## L12 Pd3Sn
DFT-HSE06 results
volume: 16.0 Å³/atom
expt.: volume = 15.61 Å³/atom (diffraction)

## NbPt3 (Pm-3m), +1% biaxial strain in the (001) plane
DFT-HSE06 results
lowest optical phonon at the zone centre (negative if imaginary): 95.84 cm⁻¹

## Br2CdClRb (#11)
PET-OMAD-S (machine-learned potential) results
bulk modulus: 15 GPa

## AlAu (#8)
HSE12s+SOC results
density of states within about 0.2 eV of the Fermi level: 0.218 states/eV per atom

## AsCuN2 (#122)
DFT-r2SCAN results
lowest optical phonon at the zone centre (negative if imaginary): 99.82 cm⁻¹
mean lattice thermal conductivity at 300 K: 6.336 W/(m K)
lattice thermal conductivity across the c axis at 300 K: 5.549 W/(m K)
lattice thermal conductivity along the c axis at 300 K: 7.909 W/(m K)
mean lattice thermal conductivity at 300 K with a single isotope of each element: 6.377 W/(m K)

## ZnGaNO (Pmc21)
DFT-PBEsol results
remark: without LO-TO splitting
highest zone-center phonon: 672 cm-1

## Mo2SSe2Te (P3m1), on the lattice of Sn2SSe2Te
rMS-RPBEl results
density of states within about 0.2 eV of the Fermi level: 0.561 states/eV per atom
spin polarisation near the Fermi level: 95.62 %
largest spin moment on one atom: 2.015 μB

## CaMg2S3 (#71)
DFT-PBEsol results
volume: 19.1 Å³/atom